Simulation summary

At the HSE06@PBE level, Sr5Cl2Br8 (P4/n) shows a calculated minimum direct band gap of 5.844 eV.

At the SevenNet-l3i5 (machine-learned potential) level, NiMn (No. 38) (under 10 GPa) shows a volume per atom of 10 Å3/atom. In experiments on NiMn (P4/mmm) at ambient pressure, the volume is 11.89 Å³/atom (diffraction).